Task: estimate the r2SCAN meta-GGA result for CoRh4Al5 [P4/mmm, tetragonal].
Answer: d(log moment)/d(log volume) 3.00 and incompressibility K 207 GPa

Task: estimate the r2SCAN meta-GGA result for Ta2Co2Rh [P4/mbm].
Answer: d(log moment)/d(log volume) 7.11 and incompressibility K 239 GPa

Task: estimate the r2SCAN meta-GGA result for CoIr4 [I4/m, tetragonal].
Answer: d(log moment)/d(log volume) 1.24 and incompressibility K 331 GPa

Task: estimate the r2SCAN meta-GGA result for Ce2Ni2Zn [Immm, orthorhombic].
Answer: d(log moment)/d(log volume) 4.69 and incompressibility K 64.9 GPa

Q: What does r2SCAN meta-GGA give for Fe2AlGe [Pm-3m, cubic]?
A: The d(log moment)/d(log volume) is 4.04 and the incompressibility K is 112 GPa.

Q: What does r2SCAN meta-GGA give for NdScSi [I4/mmm, tetragonal] (remark: 4f moments left out)?
A: The d(log moment)/d(log volume) is 0.17 and the incompressibility K is 71.9 GPa.

Q: What does r2SCAN+U give for hexagonal BaFeO3?
A: The d(log moment)/d(log volume) is 0.26 and the incompressibility K is 133 GPa.
Measurements on BaFeO3 (Pm-3m) find a bulk modulus of 120 GPa (powder X-ray diffraction in a diamond-anvil cell to 50 GPa).

Q: What does r2SCAN meta-GGA give for SrLa14Y [P4/mmm, tetragonal]?
A: The d(log moment)/d(log volume) is 1.52 and the incompressibility K is 22.4 GPa.

Task: estimate the r2SCAN meta-GGA result for Mn3InC [Pm-3m, cubic].
Answer: d(log moment)/d(log volume) 0.74 and incompressibility K 114 GPa

Q: What does r2SCAN meta-GGA give for Ta4MnSi3 [I4/mcm, tetragonal]?
A: The d(log moment)/d(log volume) is 1.47 and the incompressibility K is 202 GPa.

Task: estimate the r2SCAN meta-GGA result for Nb6VW [Amm2, orthorhombic].
Answer: d(log moment)/d(log volume) 3.06 and incompressibility K 181 GPa

Task: estimate the r2SCAN meta-GGA result for La2CoCuAg [P21/m, monoclinic].
Answer: d(log moment)/d(log volume) 0.84 and incompressibility K 51.6 GPa

Task: estimate the r2SCAN meta-GGA result for ZrTi2GaC [P4/mmm, tetragonal].
Answer: d(log moment)/d(log volume) 2.39 and incompressibility K 151 GPa

Q: What does r2SCAN meta-GGA give for DyCo12B6 [R-3m, rhombohedral] (remark: 4f moments left out)?
A: The d(log moment)/d(log volume) is 1.69 and the incompressibility K is 221 GPa.

Task: estimate the r2SCAN meta-GGA result for CePd2As2 [I4/mmm, tetragonal].
Answer: d(log moment)/d(log volume) 0.75 and incompressibility K 108 GPa

Q: What does r2SCAN meta-GGA give for La2MnPt4Sn3 [P-4m2]?
A: The d(log moment)/d(log volume) is 0.30 and the incompressibility K is 114 GPa.